First-principles data

| Crystal | Space group | Case | measured | Method | Remark | Result |
|---|---|---|---|---|---|---|
| cubic OsCaSrH6 | F-43m | Re_Os, 1 out of 4 | - | PBEsol | - | substitutional energy 2.11 eV |
| trigonal WTaSe2Te2 | P3m1 | N_Se (next to 3 W), 25% N doping, +2% biaxial strain in the (0001) plane | - | rev-vdW-DF2 | - | average DOS within approximately ±0.4 eV of the Fermi level 0.456 states/eV per atom |
| HgGeBr3Cl3 | - | isolated sheet | - | PBE+D3 | doubtful | electron affinity χ 5.00 eV |
| triclinic HZn2AsO5 | P-1 | - | HZn2AsO5 (Pnnm): formation enthalpy -1402 kJ/mol (powder, 298.15 K, acid-solution calorimetry in 5 N HCl) | PBE | doubtful: it includes the strain energy of another functional's geometry | formation energy from the elements -1.31 eV per atom |